formula  symmetry  system  functional  remark  calculated VBM–CBM gap [eV]  measured
ZrSnS₄(110) surface  #74  5.1 Å film  HSE06@PBE  -  1.91  -
Bi₂Te₂Se  #166  sheet, 2 layers  PBE+D3(BJ)  -  0.48  bulk Bi2Te2Se (R-3m): band gap 0.3 eV
Sn6SiGeO16  Immm  -  HSE06  -  2.91  -
CsCl-type FeCo(110) surface  -  4.0 Å film  PBEsol  -  0.00  bulk FeCo (phase not stated): band gap 0 eV (metallic, no gap)
ScLaBiFeO₆  #146  -  LDA  not the ground state  0.92  -
Y₂C  -  (11-20) film, about 7 Å thick, with Sc for the outermost Y  HSE06  -  0.00  -
WMoC2  P-3m1  (10-10) surface, 7.6 Å film  PBE  -  0.00  bulk WMoC2 (hexagonal, P-6m2): band gap 0 eV (a metal, no gap)
Ge₂N₂O(110) surface  #36  9.8 Å film  PBE0@PBE  -  4.23  -
ordered Hf₀.₅Zr₀.₅O₂(010) surface  #7  10.1 Å film  HSE06@PBE  -  5.23  -
Sc₂Ge₂Se₅  #164  -  HSE06  -  1.20  -
orthorhombic TlF  #57  sheet, 2 layers  LDA  -  3.11  -
ordered Sr₀.₅Ca₀.₅F₂  #123  -  GW (G0W0 from PBE)  -  10.03  -
PdS  #131  -  LDA (VWN)  -  0.00  PdS (P42/m): band gap 1.6 eV (approximate, n-type)
In₂Al₃As₃P₂  #44  -  HSEsol  -  1.51  -
NaLuO₂  #141  -  HSE06@PBE  -  5.99  -
Lu₂O₃(0001) surface  #164  11.3 Å film  r2SCAN  -  4.74  bulk Lu2O3 (Ia-3): band gap 5.5 eV
β-Mn2V2O7  C2/m  (010) surface, 8.5 Å film  r2SCAN  -  0.84  bulk Mn2V2O7 (beta, monoclinic thortveitite-like, C2/m): band gap 1.75 eV (powder, UV-vis diffuse reflectance)
θ-Al2O3  C2/m  (100) surface, 5.8 Å film  HSE06  -  5.97  bulk Al2O3 (θ, C2/m): band gap 7.4 eV
Li₄SrP₂(10-10) surface  #166  6.1 Å film  PBE0@PBE  -  1.35  -
W₂MoS₃Se₃  #8  -  PBE+D3(BJ)  -  0.82  -
Sn2GeSe6  C2/m  sheet, 2 layers  LDA  -  0.25  -
brannerite-type CdV₂O₆  #12  -  PBE0  -  4.31  -
LaYScAlO₆  #146  -  HSEsol  -  6.17  -
CuAl2-type FeGe₂(101) surface  -  9.4 Å film  PBE  not the ground state  0.00  bulk FeGe2 (I4/mcm): band gap 0 eV (metallic, no gap)